DFT results

[r2SCAN shifted to the HSE06 gap] Na6O(PO4)I (F-43m): zero-frequency electronic refractive index = 1.61, electronic dielectric constant = 2.60, index of refraction n for 589 nm light = 1.64, Abbe number = 34, threshold energy for direct absorption of 1 per micrometer = 4.16 eV, calculated blueshift of the absorption onset from the bandgap = 0.10 eV
[r²SCAN] Li2Ba3V2O7Cl4 (#12): CBM effective mass = 10.00 mₑ
[r2SCAN+rVV10 shifted to the HSE06 gap] Cs2BaCl4 (#55): index of refraction for a-polarized light (589 nm) = 1.62, RI at 589 nm (along b) = 1.62, real part of the refractive index for E ∥ c at 589 nm = 1.63
[r²SCAN] Ba2Ag4In3Sn (#115): CIELAB lightness L* = 85, CIE 1976 a* coordinate = -4, CIELAB b* = 12, C*_ab = 13
[r2SCAN+rVV10] KSb (P212121), 121Sb Mössbauer spectrum: average isomer shift relative to InSb = -0.45 mm/s
[r²SCAN] Ca3Ce2NpN6 (C2/m): Np-site μ_spin magnitude (incl. SOC) = 2.40 Bohr magnetons, spin contribution to the total magnetic moment with SOC = 2.83 μB per formula unit
[r²SCAN] Zr3NiIr2ZnAl2 (#38): G-modulus = 58.1 GPa, Young's modulus (Y) = 156 GPa, Poisson ratio (ν) = 0.34, density = 9.24 g/cm³, inverse volume compressibility = 164 GPa, elastic anisotropy index Aᵁ = 2.4
[r²SCAN] KRhU2S4 (#63): Fermi-level DOS including spin-orbit effects = 0.48 per eV per atom
[r²SCAN] PbLuCuS3 (#63): formation energy from the elements = -1.27 eV/atom
[r2SCAN+rVV10] K2HfCl8 (#12): per-atom electron population of the occupied K(3p) states = 6.0, K 3p-band center vs. VBM (occupied states) = -11.45 eV, per-atom electron population of the occupied Hf(5d) states = 2.4, per-atom electron population of the occupied Cl(3p) states = 5.4, Cl 3p-band center vs. VBM (occupied states) = -1.51 eV
[r²SCAN] TlAg2(CO3)2 (#2): density-of-states mass of conduction electrons = 9.4 mₑ, effective density of states in the conduction band at 300 K = 7.2e+20 cm⁻³, spacing of the two lowest conduction bands in the spin channel of the CBM = 2.52 eV, effective mass of holes = 1.4 mₑ, valence-band density-of-states effective mass = 7.2 mₑ, effective density of states at the valence band edge at 300 K = 4.8e+20 cm⁻³
[r2SCAN+U shifted to the HSE06 gap] Sr2Pb2CuFeO6 (#26): calculated blueshift of the absorption onset from the bandgap = 0.90 eV, threshold energy for direct absorption of 10 per micrometer = 3.49 eV, direct absorption coefficient at 589 nm = 0.00 per μm, ideal PCE at 0.5 μm absorber thickness (direct transitions only) = 3.1 %
[r²SCAN] NiRh3In4 (#139): ρλ along the worst axis = 22.1 ×10⁻¹⁶ Ω m²
[r2SCAN+rVV10] Fr2NaMnAs2 (Ibam): volume = 31.9 Å^3/atom
[r2SCAN+U] Sr2Ti2O5 (#9): volume = 14.2 Å^3/atom
[r²SCAN] TlCa2AcTe4 (#10): non-SOC r2SCAN band gap = 0.85 eV
[r2SCAN+U] Ni2(OH)3Cl (R-3m): net magnetic moment μ = 0.44 μ_B/atom
[HSE] columbite-type NiV2O6 (#60): maximum magnitude of the atomic-sphere moment μ(Ni) = 1.69 Bohr magnetons
[r²SCAN] MgPdTe (#62): interband ε_2 at 0.5 eV = 6.6, interband ε_2 at 0.75 eV = 6.9, interband ε_2 at 1 eV = 7.6, interband ε_2 at 1.25 eV = 7.8, interband ε_2 at 1.5 eV = 9.2, interband ε_2 at 2 eV = 9.0
[r²SCAN] NaSr3RuO6 (#167), 99Ru Mössbauer spectrum: Ru isomer shift relative to Ru metal = 0.06 mm/s, Ru quadrupole coupling constant = 0.00 mm/s, EFG V_zz (Ru) = -0.061 ×10²¹ V/m², asymmetry parameter of the electric field gradient at Ru = 0.00
[r2SCAN+U] CeTiV2O6 (#1): distance between the nearest titanium and oxygen atoms = 1.92 Å, distance between the nearest vanadium and oxygen atoms = 1.93 Å, distance between the nearest cerium and oxygen atoms = 2.29 Å
[r²SCAN] La3Cu2Zn2P4 (#164): N(E_F) = 0.66 per eV per atom
[r²SCAN] Sc2NiSn6 (#65): ρλ along the worst axis = 39.1 ×10⁻¹⁶ Ω m²
[r2SCAN+U] CsTl2PuI6 (R3): saturation magnetisation μ_0M_s = 0.11 T
[HSE] CrTaO4 (#65): calculated minimum direct band gap = 2.72 eV, calculated SOC-corrected band gap = 2.68 eV; vs lab value: CrTaO4 (alloy, P42/mnm): band gap = 2.82 eV (UV-vis diffuse reflectance)
[r²SCAN] LaYAl3 (Cmcm): La 5d PDOS at E_F (states/eV/La atom) = 0.82, La 4f PDOS at E_F (states/eV/La atom) = 0.050, Y 4d PDOS at E_F (states/eV/Y atom) = 0.89, Al 3p PDOS at E_F (states/eV/Al atom) = 0.26
[r²SCAN] HfZrFe2Ir2Al2 (P-4m2): bulk modulus divided by modulus of rigidity = 1.72, P-wave velocity V_P = 5.67 km/s, S-wave velocity V_S = 3.25 km/s, Debye sound velocity v_D = 3.61 km/s, T_D = 439 K, amorphous limit of the lattice thermal conductivity = 1.1 W/m·K
[GW (G0W0@r2SCAN)] TiNb2O7 (#8): calculated minimum direct band gap = 2.84 eV, QP weight at the VBM = 0.69, renormalisation factor Z at the conduction-band minimum = 0.78, calculated SOC-corrected band gap = 2.84 eV, calculated E_g^dir (with SOC) = 2.84 eV
[r²SCAN] Cs3ReF8 (P63mc): E_above_hull = 0.0 meV atom⁻¹, cohesive energy of the solid = 4.18 eV/atom, density = 5.09 g/cm³, formation energy with SOC = -2.793 eV/atom
[r²SCAN] Zn3BeS4 (#160): dE_g/dP = 56.7 meV/GPa, calculated ∂E_g/∂(ln V) = -4.65 eV, calculated volume deformation potential of the minimum direct band gap = -4.65 eV, inverse volume compressibility = 82.1 GPa
[r²SCAN] MgPdGa (#62): unscreened Drude plasma energy = 5.38 eV, unscreened plasma energy (minimum over polarisation directions) = 4.21 eV, lowest plasmon energy ħω_pl = 14.58 eV, localized surface plasmon resonance quality factor −ε_1/ε_2 at 633 nm = 0.73, absorptance averaged over the solar spectrum in the opaque limit = 32 %, visible transmittance T_vis at a film thickness of 10 nm = 31 %
[r²SCAN] K3Ag2PdF9 (#164): volume = 16.1 Å^3/atom